First-principles data

* Ta13W3 (space group Amm2, No. 38), point defect H_i^{0}, 32-atom cell: r2SCAN+D3(BJ) density of states within about 0.4 eV of the Fermi level 1.016 states/eV per atom
* Ag2HgSnS3Te (space group Cm, No. 8): SOGGA11-X volume 27.7 Å³ per atom
* CaSnSe2 (space group P4/mmm, No. 123): DFT-PBEsol volume 26.0 Å³ per atom
* Zr4NiGa (space group P4/mcc, No. 124): DFT (r2SCAN) lattice constant a 6.625 Å, lattice constant c 5.311 Å, density 7.030 g/cm³, mean distance to the nearest neighbour 2.728 Å, mean distance from Ni to its 10 nearest neighbours 2.742 Å
* TaIr3(0001) slab (space group R-3m, No. 166), 17.8 Å film: MS1 work function 5.44 eV
* B1 AlN, point defect B_Al, 1 in 16: DFT-PBEsol substitution energy 3.25 eV
* WMo2O8, point defect V_O^{0} (2-fold site) in a sheet, 33-atom cell: DFT (r2SCAN) (remark: doubtful) work function 6.01 eV
* Sn3Ge3Si (space group Cm, No. 8), point defect V_Sn^{0} (site 4 of 6), 42-atom cell: DFT (r2SCAN) (remark: doubtful) density of states within about 0.4 eV of the Fermi level 0.165 states/eV per atom
* CaMg5Se6(010) slab (space group C2/m, No. 12), 5.9 Å film: N12 (remark: doubtful: it includes the strain energy of another functional's geometry) surface energy 0.93 J/m²
* MgHg2Zn2Te5(11-20) slab (space group R3m, No. 160), 6.7 Å film: DFT (r2SCAN) surface energy 0.25 J/m²
* Ga5P2AsSb2(100) slab (space group Imm2, No. 44), 8.1 Å film: SG4 ionization energy 4.52 eV
* Tl4ZrTe4 (space group C2/m, No. 12): hybrid DFT (HSE06) calculated widest gap near the Fermi level 0.889 eV, calculated gap between filled and empty levels 0.889 eV
* CoC4N2H4Cl2, neutral N-on-C antisite in a sheet, 26-atom cell: DFT (r2SCAN) height between the outermost atoms 4.249 Å, largest shift of a host atom 0.167 Å
* Sc3FeSi3 (space group C2/m, No. 12), point defect Co_Fe, 1 in 6: AM05 density of states within about 0.4 eV of the Fermi level 0.649 states/eV per atom
* Ca3ZnMnO6 (space group R-3c, No. 167): TASK (remark: not the ground state) largest spin moment on one atom 3.020 μB; vs experimental value: ordered moment 2.36 μB (for Mn, at 5 K, by neutron diffraction, on a powder)
* Hf5Fe4Pd (space group P4/mmm, No. 123): DFT-PBEsol lattice constant a 3.078 Å, lattice constant c 16.28 Å, density 13.16 g/cm³, mean distance to the nearest neighbour 2.699 Å, shortest distance between two atoms 2.678 Å
* ZnSiSb2 (space group I-42d, No. 122), point defect Se_Sb, 1 in 32: hybrid DFT (HSE06) calculated widest gap near the Fermi level 0.601 eV, calculated gap between filled and empty levels 0.000 eV
* A15 W, point defect La_W (14-fold site), 1 in 32: hybrid DFT (HSE06) density of states within about 0.4 eV of the Fermi level 0.381 states/eV per atom
* VIr2Zn (space group P4/mmm, No. 123), point defect Ga_Zn, 1 in 8: hybrid DFT (HSE06) density of states within about 0.4 eV of the Fermi level 0.513 states/eV per atom
* Hf2O (space group Pnnm, No. 58), point defect Se_O, 1 in 8: DFT (r2SCAN) (remark: doubtful) substitution energy 5.08 eV
* rhombohedral Bi2Se3 (space group R-3m): r2SCAN+D3(BJ) lattice constant a 4.143 Å, lattice constant c 29.41 Å; vs experimental value: a = 4.14, c = 28.701 Å (rhombohedral, 300 K, hexagonal setting, powder XRD)
* Ba3InSb2O9 (space group P-3m1, No. 164): DFT (r2SCAN) lattice constant a 5.911 Å, lattice constant c 7.237 Å
* CsZnI3(001) slab (space group C2/m, No. 12), 12.3 Å film: MS2 ionization energy 6.03 eV
* BaSrAl4S4Se4 (space group C222): PET-OMAD-S+D3(BJ) (machine-learned potential) transverse speed of sound in a polycrystal 2.463 km/s, elastic Debye temperature 280.9 K
* Au4AgCu2Sn5 (space group P3m1, No. 156), point defect Zn_Au (site 2 of 4), 1 in 12: DFT (r2SCAN) lattice constant a 4.255 Å, lattice constant c 16.05 Å, mean distance from the doped site to its 8 nearest neighbours 2.823 Å, change in volume per atom -0.316 %
* La2SnSe5(100) slab (space group Pbam, No. 55), 12.1 Å film: r2SCAN+SOC density of states within about 0.2 eV of the Fermi level 0.105 states/eV per atom
* Hf5NbRu4 (space group P4/mmm, No. 123): DFT (r2SCAN) volume 17.5 Å³ per atom
* Sr2Ir2O7 (space group Fd-3m): DFT (r2SCAN) largest spin moment on one atom 0.217 μB
* Rh4Sn3Sb (space group Pm, No. 6), point defect Sn_i^{0}, 32-atom cell, from the pure elements: vdW-DF-C09 (remark: doubtful: it includes the strain energy of another functional's geometry) formation energy 2.82 eV
* CaNiSi2, (11-20)-oriented film, about 8 Å thick (on the ordered crystal's own axes), with Ba for the outermost Ca: DFT (r2SCAN) density of states within about 0.2 eV of the Fermi level 0.435 states/eV per atom
* PdNi2Al3(101) slab (space group P4/mmm, No. 123), 8.3 Å film: hybrid DFT (HSE06) work function 4.47 eV
* TiTaIr2 (space group P4/mmm, No. 123), point defect Mo_Ta, 1 in 8: vdW-DF-C09 (remark: doubtful: it includes the strain energy of another functional's geometry) substitution energy 0.73 eV